DFT results

With PET-OMAD-S (machine-learned potential), we obtain for Y2GaSn2Sb (Amm2, No. 38) a lowest ω_opt(Γ) (< 0 if imaginary) of 43.97 cm^-1.

Calculations on PtIrSi2 (Pmn21) (+1% biaxial strain in the (001) plane) with PET-OMat-S (machine-learned potential) yield a V/N of 15.1 Å^3/atom.

Calculations on RbLaMn4As4 (C2/m, No. 12) (+4.5% [010]/[001] shear strain) with DFT (PBE) yield a magnetic moment of 0.00 μ_B/atom.

Calculations on HfVSiGe (Cm, No. 8) with DFT (PBEsol) yield a formation enthalpy of -0.34 eV atom⁻¹.

Calculations on Na2O (P63/mmc) with revPBE+D3 (remark: doubtful: it relaxed to a cell whose proportions differ from the given one's by over 8%) yield a computed lowest direct bandgap of 1.759 eV.

With rSCAN, we obtain for Sc2In2YN5 (R3m, No. 160) a harmonic average of the effective mass of holes over crystal directions of 0.432 m_e.

With r2SCAN+D3(BJ), we obtain for MoO2 (Fd-3m, No. 227) a lattice parameter along the a axis of 8.161 angstrom, a ρ of 6.255 g/cc, a mean nearest-neighbour (NN) spacing of 2.040 angstrom and a closest interatomic contact involving molybdenum of 2.040 angstrom. Experimentally, MoO2 (rutile-type) has a density of 6.47 g/cm³.

Calculations on ZrPtSi2 (Pmn21) (-1.2% biaxial strain in the (010) plane) with PET-OMat-S (machine-learned potential) yield an E(ε) − E(0) of 3.466 meV/atom and an average in-plane stress (σxx + σyy)/2 (tensile > 0) of -3.006 GPa.

Calculations on α-MnTe (P6_3/mmc, No. 194) ((0001) in-plane biaxial strain of +1.6%) with DFT-LDA yield a near-Fermi-level density of states (DOS, window half-width ≈ 0.2 eV) of 0.743 states/eV per atom, an average electron speed at the Fermi level of 2.496 10⁵ m/s, a largest atomic spin magnetic moment of 2.720 Bohr magnetons, an E(ε) − E(0) of 2.315 meV/atom and an average in-plane stress (σxx + σyy)/2 (tensile > 0) of 1.393 GPa. Experimentally, unstrained MnTe (NiAs type, P63/mmc) has an ordered moment of 5 μB (for Mn).

Calculations on NaLiNb2O6 (R3, No. 146) with WC (remark: doubtful: it includes the strain energy of another functional's geometry) yield a formation enthalpy of -2.60 eV atom⁻¹.

Calculations on Fe2CoNi (Fm-3m, No. 225) (under 6 GPa pressure) with DFT (PBEsol) yield a near-Fermi-level density of states (DOS, window half-width ≈ 0.2 eV) of 1.448 states/eV per atom, an average electron speed at the Fermi level of 1.993 10⁵ m/s, a spin polarization near EF of -79.41 % and a largest atomic spin magnetic moment of 2.643 Bohr magnetons.

With PBE+U, we obtain for BaCoGaF7 (C2, No. 5) a largest atomic spin magnetic moment of 2.790 Bohr magnetons.

Calculations on Ni2GaAl2 (P3m1, No. 156) with DFT (PBE) yield a V/N of 14.0 Å^3/atom.

With AM05, we obtain for rocksalt NbC a near-Fermi-level density of states (DOS, window half-width ≈ 0.2 eV) of 0.368 states/eV per atom and an average electron speed at the Fermi level of 8.089 10⁵ m/s.

With PET-OMat-S (machine-learned potential), we obtain for Al2B3N5 (Cm, No. 8) ((001) in-plane biaxial strain of -1.5%) a V/N of 8.7 Å^3/atom.

Calculations on ordered CdSe0.5Te0.5 (P3m1, No. 156) with bond-order (force field) yield a bulk modulus B of 43 GPa.

Calculations on a two-dimensional (2D) nanosheet of HfSnSe2S2 (uniaxial strain εyy = +1.6%, y in-plane and ⊥ shortest lattice vector) with DFT (PBE) yield a lattice parameter along the a axis of 3.706 angstrom, a unit cell dimension b of 6.714 angstrom, a mean nearest-neighbour (NN) spacing of 2.581 angstrom, a vertical distance between the top and bottom atoms of 3.076 angstrom, a minimum first-shell distance around Hf of 2.481 angstrom and a longest Hf–neighbour distance in the first coordination sphere of 2.790 angstrom.

Calculations on α-Ge3N4 with MACE-MPA-0 (machine-learned potential) yield an elastic stiffness coefficient c44 of 73.43 GPa.

With DFT-LDA, we obtain for InGaSSe (P-6m2, No. 187) (under 2 GPa pressure) a computed lowest direct bandgap of 0.473 eV.

Calculations on TiNbMoSi6 (P2) with DFT (PBEsol) yield a lattice parameter along the a axis of 4.692 angstrom, a unit cell dimension b of 6.493 angstrom, a unit-cell parameter c of 4.697 angstrom, a ρ of 5.418 g/cc, a mean nearest-neighbour (NN) spacing of 2.530 angstrom and an angle between the a and c axes of the conventional cell of 119.8 deg.

Calculations on rocksalt HgO (Fm-3m, No. 225) with DFT (PBE) yield a ρ of 11.97 g/cc, a mean nearest-neighbour (NN) spacing of 2.467 angstrom, a lattice parameter along the a axis of 4.935 angstrom and a closest interatomic contact involving mercury of 2.467 angstrom. When HgO (Pnma) is measured, the density is 11.14 g/cm³ (298 K).

With r2SCAN meta-GGA, we obtain for Ti4Mo4C5 (Cm, No. 8) ((010) in-plane biaxial strain of +1%) a near-Fermi-level density of states (DOS, window half-width ≈ 0.4 eV) of 0.498 states/eV per atom, an E(ε) − E(0) of 3.364 meV/atom and an average in-plane stress (σxx + σyy)/2 (tensile > 0) of 4.474 GPa.

Calculations on MgZn4S5 (R3m) with r2SCAN+D3(BJ) yield an electron effective mass m* of 0.21 m_e.

With r2SCAN meta-GGA, we obtain for LaCoO3 (Imma, No. 74) ((010) in-plane biaxial strain of -4.5%) a near-Fermi-level density of states (DOS, window half-width ≈ 0.2 eV) of 0.201 states/eV per atom, a spin polarization near EF of -3.54 % and a largest atomic spin magnetic moment of 1.425 Bohr magnetons.

Calculations on TaNb2C3 (Immm, No. 71) with r2SCAN meta-GGA yield a ρ of 9.947 g/cc, a mean nearest-neighbour (NN) spacing of 2.228 angstrom, a lattice parameter along the a axis of 3.164 angstrom, a unit cell dimension b of 4.474 angstrom, a unit-cell parameter c of 9.498 angstrom and a C-site bond length averaged over the 6 nearest neighbours of 2.238 angstrom.

Calculations on Cs2K3NaO2Te (P-4m2) with MACE-MPA-0 (machine-learned potential) yield a VRH shear modulus G of 7.57 GPa, a Young's modulus E in the Hill approximation of 19.83 GPa, an elastic stiffness coefficient c11 of 31.17 GPa, an elastic stiffness coefficient c12 of 6.92 GPa, an elastic stiffness coefficient c13 of 12.23 GPa and an elastic stiffness coefficient c33 of 31.21 GPa.

Calculations on HfGeSiS6 (P2, No. 3) with SevenNet-l3i5 (machine-learned potential) yield a V/N of 33.4 Å^3/atom.

With GFN1-xTB (tight binding), we obtain for GaAl5P3As3 (P3m1, No. 156) a V/N of 21.8 Å^3/atom.

With AM05, we obtain for anti-CdCl2-type Cs2O (R-3m) (+2% biaxial strain in the (0001) plane) an E(ε) − E(0) of 2.620 meV/atom and an average in-plane stress (σxx + σyy)/2 (tensile > 0) of 0.569 GPa.

Calculations on Al2CdS4 (Fd-3m) (at 1.5 GPa) with DFT (PBEsol) yield a computed lowest direct bandgap of 2.511 eV. Experimentally, Al2CdS4 (I-4) at ambient pressure has a band gap of 3.94 eV (single crystal, 85 K, transmittance and reflectance).

With DFT (PBEsol), we obtain for TiCuRu2 (R3m, No. 160) a ρ of 9.550 g/cc, a mean nearest-neighbour (NN) spacing of 2.632 angstrom, a lattice parameter along the a axis of 2.676 angstrom, a unit-cell parameter c of 26.38 angstrom and a Ru-site bond length averaged over the 12 nearest neighbours of 2.668 angstrom.

Calculations on FeCoF4 (Cmmm, No. 65) with r2SCAN meta-GGA (remark: doubtful: it includes the strain energy of another functional's geometry) yield a formation enthalpy of -2.32 eV atom⁻¹.